Computed values

Task: estimate the r2SCAN meta-GGA result for NaSc(BH4)4 (Cmcm).
Answer: calculated minimum direct band gap 5.46 eV

Task: estimate the r2SCAN+rVV10 result for SnGe₃Te₄ (Pmn2₁).
Answer: calculated minimum direct band gap 0.56 eV and calculated Eg (with SOC) 0.49 eV

Q: What does r2SCAN+rVV10 give for GdOBr (P4/nmm)?
A: The calculated minimum direct band gap is 4.21 eV.

Task: estimate the r2SCAN+rVV10 result for RhTeCl (C2/m).
Answer: calculated minimum direct band gap 0.96 eV and calculated Eg (with SOC) 0.88 eV
Experimentally, it has a band gap of 0.7 eV (295 K, transmission EELS excitation onset).

Task: estimate the r2SCAN meta-GGA result for Mg2SeS (P-4m2).
Answer: calculated minimum direct band gap 3.47 eV

Task: estimate the r2SCAN+rVV10 result for BiAs₂S₄ (P1).
Answer: calculated minimum direct band gap 1.54 eV and calculated Eg (with SOC) 1.01 eV

Q: What does r2SCAN+U give for FeInF6 (R-3)?
A: The calculated minimum direct band gap is 3.90 eV.

Q: What does r2SCAN meta-GGA give for CuPdP₂O₇ (C2/c)?
A: The calculated minimum direct band gap is 1.18 eV.

Task: estimate the r2SCAN meta-GGA result for sodium orthoniobate (Na₃NbO₄) (C2/m).
Answer: calculated minimum direct band gap 4.54 eV

Task: estimate the r2SCAN meta-GGA result for β-BaZr(PO₄)₂.
Answer: calculated minimum direct band gap 4.62 eV

Task: estimate the r2SCAN+rVV10 result for NbSe₂Br₂ (C2/m).
Answer: calculated minimum direct band gap 1.11 eV

Task: estimate the r2SCAN meta-GGA result for gadolinium pyrosilicate (Gd₂Si₂O₇) (P4₁2₁2).
Answer: calculated minimum direct band gap 5.01 eV

Task: estimate the r2SCAN+rVV10 result for Cd₂Zn₂TeSe₃ (C2).
Answer: calculated minimum direct band gap 1.27 eV and calculated Eg (with SOC) 1.13 eV

Q: What does r2SCAN+rVV10 give for Ba₂Zn₂Bi₂O (P6₃/mmc)?
A: The calculated minimum direct band gap is 0.10 eV and the calculated Eg (with SOC) is 0.00 eV.

Task: estimate the r2SCAN+rVV10 result for BiGaTeCl₄ (I4̄).
Answer: calculated minimum direct band gap 2.38 eV and calculated Eg (with SOC) 1.08 eV

Q: What does r2SCAN meta-GGA give for sodium yttrium pyrophosphate (NaYP₂O₇) (P2₁)?
A: The calculated minimum direct band gap is 6.18 eV.